{"compound": "Hf3ZrO8", "space_group": "Pmm2", "method": "HSE06@PBE", "theoretical bandgap energy [eV]": 6.38}
{"compound": "GaAl2Sb2As", "space_group": "P3m1", "system": "(10-10) in-plane biaxial strain of +3%", "method": "GW (G₀W₀@PBE)", "remark": "doubtful: the step to a band edge, which was taken from another method's bands, may not hold here", "theoretical bandgap energy [eV]": 0.00}
{"compound": "titanium(IV) oxide", "space_group": "P42/nmc", "method": "PBE0", "theoretical bandgap energy [eV]": 4.72, "experiment": "TiO2 (anatase, I41/amd): band gap = 3.3 eV (298 K, stated as direct)"}
{"compound": "ordered InSb0.8As0.2", "space_group": "R3m", "system": "lattice parameters set to Ga5Sb4As values", "method": "PBE+D3(BJ)", "theoretical bandgap energy [eV]": 0.00}
{"compound": "ordered ZnS0.5Te0.5", "space_group": "R3m", "method": "PBEsol", "theoretical bandgap energy [eV]": 0.27, "experiment": "ZnS0.5Te0.5 (alloy): band gap = 2.36 eV"}
{"compound": "CdAl7 intermetallic", "space_group": "P4/mmm", "method": "PBE", "theoretical bandgap energy [eV]": 0.00}
{"compound": "NaCl-type tin antimonide", "system": "(001) in-plane biaxial strain of +3%", "method": "LDA", "theoretical bandgap energy [eV]": 0.00, "experiment": "unstrained SnSb (phase not stated): band gap = 0 eV (a metal, no gap)"}
{"compound": "Tl9Sb2AsS9", "space_group": "P3m1", "system": "(11-20) in-plane biaxial strain of +2%", "method": "HSE06@PBE", "theoretical bandgap energy [eV]": 2.18}
{"compound": "YScAlN3 (yttrium scandium aluminum nitride)", "space_group": "P3m1", "system": "-2.4% uniaxial strain parallel to [1-100]", "method": "HSE06", "theoretical bandgap energy [eV]": 1.22}
{"compound": "rhombohedral barium titanium oxide", "system": "+3% strain along the [0001] axis, no transverse cell relaxation", "method": "GW (G₀W₀@PBE)", "theoretical bandgap energy [eV]": 4.16, "experiment": "unstrained BaTiO3 (tetragonal, P4mm): band gap = 3.2 eV"}
{"compound": "Tl2Ga2SSe3", "system": "sheet", "method": "PBE+D3(BJ)", "theoretical bandgap energy [eV]": 0.98}
{"compound": "PtPdNi2Si4 (platinum palladium nickel silicide)", "space_group": "Pm", "system": "(010) in-plane biaxial strain of -1%", "method": "LDA", "theoretical bandgap energy [eV]": 0.00}
{"compound": "K4ZrCO6", "space_group": "Imm2", "method": "B3LYP", "theoretical bandgap energy [eV]": 5.12}
{"compound": "MoSTe", "space_group": "Cm", "system": "+4.5% strain along the [001] axis, no transverse cell relaxation", "method": "GW (G₀W₀@PBEsol)", "theoretical bandgap energy [eV]": 0.77}
{"compound": "Ga4B3P7", "space_group": "Cm", "method": "HSE06@PBE", "theoretical bandgap energy [eV]": 1.39}
{"compound": "B-alpha caesium tin iodide", "system": "-2% uniaxial strain parallel to [001]", "method": "r2SCAN", "theoretical bandgap energy [eV]": 0.37}
{"compound": "Zn2SnSiO6", "space_group": "R3", "system": "(0001) in-plane biaxial strain of +2.4%", "method": "GLLB-SC", "theoretical bandgap energy [eV]": 4.05}
{"compound": "polar orthorhombic zirconium oxide", "system": "+0.75% uniaxial strain parallel to [001]", "method": "PBE0@PBE", "theoretical bandgap energy [eV]": 6.55, "experiment": "unstrained ZrO2 (phase not stated): band gap = 5.8 eV (indirect)"}
{"compound": "Al8AsPSb6", "space_group": "Amm2", "system": "+1.8% shear strain between [001] and [100]", "method": "r2SCAN", "theoretical bandgap energy [eV]": 1.04}
{"compound": "B1 lead sulphide", "method": "RPBE", "theoretical bandgap energy [eV]": 0.77, "experiment": "band gap = 0.41 eV (powder, diffuse reflectance)"}
{"compound": "GeSi5C6", "space_group": "P3m1", "method": "GFN1-xTB (tight binding)", "theoretical bandgap energy [eV]": 2.27}
{"compound": "TlGaPAs", "space_group": "R3m", "system": "lattice parameters set to InGaPAs values", "method": "r2SCAN+D3(BJ)", "theoretical bandgap energy [eV]": 0.15}
{"compound": "TiTa2Si6 (titanium tantalum silicide)", "space_group": "C222", "method": "r2SCAN", "theoretical bandgap energy [eV]": 0.00}
{"compound": "ordered Hf0.5Zr0.5O2", "space_group": "P-4m2", "system": "+3% uniaxial strain parallel to [110]", "method": "GW (G₀W₀@PBE)", "theoretical bandgap energy [eV]": 5.53}
{"compound": "ST12 germanium", "method": "PBE", "theoretical bandgap energy [eV]": 0.20}
{"compound": "ordered AlP0.5Sb0.5", "space_group": "P-4m2", "system": "+1.2% uniaxial strain parallel to [100]", "method": "HSE06", "theoretical bandgap energy [eV]": 1.17}
{"compound": "Ba2SnTiO6 (barium tin titanium oxide)", "space_group": "P4/mmm", "method": "r2SCAN", "theoretical bandgap energy [eV]": 2.29}
{"compound": "SnGe3Se2S2", "space_group": "Pm", "system": "(001) in-plane biaxial strain of -1.5%", "method": "GLLB-SC", "theoretical bandgap energy [eV]": 0.93}
{"compound": "GeSi2", "space_group": "P-3m1", "system": "+3.6% biaxial strain in (0001), no Poisson relaxation", "method": "GW (G₀W₀@PBE)", "theoretical bandgap energy [eV]": 0.77}
{"compound": "NaSbO2", "space_group": "P4mm", "system": "+2% biaxial strain in the (110) plane, other dimensions held", "method": "HSE06@PBE", "theoretical bandgap energy [eV]": 1.59}
{"compound": "GaAl2As3 (gallium aluminum arsenide)", "space_group": "P3m1", "system": "lattice parameters set to GaAl2P3 values", "method": "LDA", "theoretical bandgap energy [eV]": 1.12}
{"compound": "GeSn2S3Se3", "space_group": "P3m1", "method": "revPBE", "theoretical bandgap energy [eV]": 0.30}